At the PBE0@PBE level, ordered Sn1.5Ge0.5SiN4 (Pm, no. 6) shows a computed smallest direct gap of 3.210 eV.
At the HSE06 level, B3AlP4 (P-4m2, no. 115) shows a computed smallest direct gap of 1.268 eV.
At the PBE level, wurtzite ZnTe (P63mc, no. 186) shows a computed smallest direct gap of 1.095 eV. When ZnTe (P63mc) is measured, the band gap is 2.3 eV (nanostructure, micro-photoluminescence of single nanowires at room temperature).
According to PW91, ordered CdS0.5Se0.5 (P3m1, no. 156) has a computed smallest direct gap of 0.653 eV.
At the HSE06@PBE level, Si3N4 (Fd-3m, no. 227) (on the lattice of Ge3N4) shows a computed smallest direct gap of 4.020 eV. Experimentally, unstrained Si3N4 (γ, spinel, Fd-3m) has a band gap of 5.05 eV (direct).
At the revPBE level, B3 ZnO shows a computed smallest direct gap of 0.780 eV. Experiment gives it a band gap of 3.27 eV (zinc blende).
According to LDA, SnGe2O6 (C2/c, no. 15) has a computed smallest direct gap of 2.275 eV.
At the PBE+D3(BJ) level, CaBe2As2 (P-3m1, no. 164) shows a computed smallest direct gap of 1.327 eV.
According to r2SCAN+rVV10, HfTiO4 (I41/amd) (on the lattice of HfSiO4) has a computed smallest direct gap of 4.558 eV.
According to LDA, ordered Ge1.5Si1.5N4 (P-6, no. 174) (-3% biaxial strain in the (0001) plane) has a computed smallest direct gap of 3.436 eV.
According to GW (G0W0@PBE), WMo3Se8 (Pmm2) (+1.5% biaxial strain in the (010) plane) has a computed smallest direct gap of 1.667 eV.
According to HSE06, CaTiO2Te (P4/mmm, no. 123) has a computed smallest direct gap of 1.636 eV.